DFT results

Formula, Symmetry, Case, Functional, Theoretical band gap Eg [eV], measured
Cd5Se2Te3, Imm2, "(100) surface, 9.0 Å film", PBEsol, 1.39, bulk CdSe0.4Te0.6 (alloy): band gap 1.32 eV (minimum of gap versus composition)
Ag5Cu4, P31m, -, LDA, 0.00, -
NbW2Mo4, Fmmm, -, MVS, 0.00, -
Ca2Pd2Ag, Immm, "(100) surface, 8.9 Å film", HSE06, 0.00, -
TiVN, P3m1, "(11-20) surface, 4.3 Å film", HSE06, 0.00, -
Hf2TiN, Immm, "(010) surface, 6.1 Å film", HSE06, 0.00, -
ordered InAs0.6Sb0.4, C2/m, "(001) surface, 13.1 Å film", HSE06, 0.00, "InAs0.6Sb0.4 (random alloy without CuPt ordering, F-43m): band gap 0.12 eV (film, 13 K, photoluminescence)"
FeIr3Zn2, Cmmm, -, PBEsol, 0.00, -
Y2Pt4InGa, P-3m1, "(10-10) surface, 11.5 Å film", PBEsol, 0.00, -
Y2FeGa6, -, "(111) surface slab, about 15 Å thick (on the ordered crystal's own axes), with Zn for the outermost Ga", HSE06, 0.00, -
Ti4CP2N, P-3m1, "(11-20) surface, 7.8 Å film", HSEsol, 0.00, -
MgGaNO, Pca2_1, "(100) surface, 5.6 Å film", HISS, 3.55, -
Li2H6PtO6, P-3, "sheet, 2 layers", rev-vdW-DF2, 2.73, -
Cu2SiTe3, Cc, "(010) surface, 12.5 Å film", HSE06, 0.47, -
CTa2, -, "(11-20) surface slab, about 8 Å thick, with Cr for the outermost Ta", LDA, 0.00, -
TiMnRh2, P4/mmm, -, LDA, 0.00, -